Formula & Symmetry & Case & Theory & Remark & Result & measured \\
\hline
Ba4Ge3O10 & I4/mmm & -0.75% uniaxial strain along [110] & GGA-PBEsol & - & energy relative to the unstrained cell 0.581 meV/atom; uniaxial stress, positive in tension -1.918 GPa & - \\
monoclinic PbSnSSe & #10 & uniaxial strain ∥ [100]: -1.5% & r²SCAN & - & longest distance from Sn to its first shell of neighbours 2.966 Å; mean transverse strain 0.507 % & - \\
monoclinic MgBePN$_3$ & #8 & - & r²SCAN & - & longitudinal speed of sound in a polycrystal 9.877 km/s; transverse speed of sound in a polycrystal 5.468 km/s; elastic Debye temperature 858.4 K & - \\
LiTaIrGa & F-43m & - & r²SCAN & - & density 13.03 g/cm³; mean distance to the nearest neighbour 2.650 Å; lattice constant a 6.120 Å; mean distance from the Ga site to its 8 nearest neighbours 2.650 Å & - \\
orthorhombic phosphorus trioxide (P$_2$O$_3$) & #43 & - & r²SCAN & - & calculated smallest direct gap 4.386 eV & - \\
trigonal LaHfPt$_2$Ge$_2$ & #164 & - & rev-vdW-DF2 & - & calculated band gap 0.0 eV & - \\
CuAu-ordered copper aluminum diselenide & #115 & uniaxial strain ∥ [110]: +1.6% & vdW-DF-cx & doubtful: differences from other cells or methods may come from unequal k-meshes, smearings or other settings; without LO-TO splitting & highest zone-center phonon 370 cm-1 & - \\
Ti3ReNi2 & P4/mmm & - & HSE06 & - & calculated band gap 0.0 eV & - \\
Ta5Cr & P-3m1 & - & SevenNet-0 (machine-learned potential) & without LO-TO splitting & highest zone-center phonon 139 cm-1 & - \\
ScSbO4 & Cmmm & +0.8% uniaxial strain along [010] & r²SCAN & - & calculated band gap 2.3 eV & - \\
hexagonal Ag$_4$Pt$_2$InAl & #187 & - & PET-OMAD-S (machine-learned potential) & without LO-TO splitting & highest zone-center phonon 261 cm-1 & - \\
omega-titanium & - & uniaxial strain ∥ [0001]: -0.75% & GFN1-xTB (tight binding) & - & volume 18 Å³/atom & unstrained Ti (P63/mmc): volume = 17.64 Å³/atom (diffraction) \\
tetragonal Mn$_2$Co$_4$In$_5$Ga & #139 & - & HSEsol & doubtful & volume 16 Å³/atom & - \\
cubic LiTiPtIn & #216 & - & PBEsol on HSE06 bands with spin–orbit coupling & - & hole mobility at 300 K (mean over directions) 21.78 cm²/(V s) & - \\
NiAs-type SnCu & - & +2.4% equibiaxial strain in (10$\bar{1}$0), other strain components zero & LDA & - & density of states within about 0.2 eV of the Fermi level 0.346 states/eV per atom; mean Fermi velocity 11.40 10⁵ m/s & - \\
tetragonal TaMoVCrC$_2$ & #99 & uniaxial strain ∥ [110]: +2% & GGA-PBEsol & without LO-TO splitting & highest zone-center phonon 725 cm-1 & - \\
hexagonal scandium monosulfide (ScS) & #187 & - & r²SCAN & doubtful & resistivity at 300 K 83 μΩ cm & ScS (Fm-3m): resistivity = 20 μΩ cm (300 K) \\
tetragonal MgAu$_5$Al & #123 & - & GGA-PBEsol & - & volume 17 Å³/atom & - \\
monoclinic zinc metastannate (ZnSnO$_3$) & #12 & - & mBEEF & doubtful: it includes the strain energy of another functional's geometry & formation energy -1.7 eV/atom & - \\
tetragonal Ir$_2$CoGa & #123 & - & HSE06 & not the ground state; doubtful & bulk modulus 252 GPa & - \\
tetragonal BaMg$_2$Sb$_2$ & #139 & - & r²SCAN & - & shear modulus (Hill average) 16.87 GPa; Young's modulus (Hill average) 43.87 GPa; elastic constant C11 83.53 GPa; elastic constant C12 11.12 GPa; elastic constant C13 19.68 GPa & - \\
rhombohedral CaPdAuZn & #160 & - & r²SCAN & - & resistivity from phonons at 300 K (in the basal plane) 8.257 μΩ cm; resistivity from phonons at 300 K (along c) 23.53 μΩ cm; electron-phonon coupling constant λ 0.326; electrons' mean free path at 300 K 12.52 nm & - \\
tetragonal Al$_2$SnTe & #122 & - & GAM & - & lowest optical phonon at the zone centre (negative if imaginary) 64.93 cm⁻¹ & - \\
Sr2HgO2Br2 & C2/m & - & GGA-PBEsol & doubtful: two programs disagree under PBEsol & hole mass (harmonic mean over directions) 1.572 m_e & - \\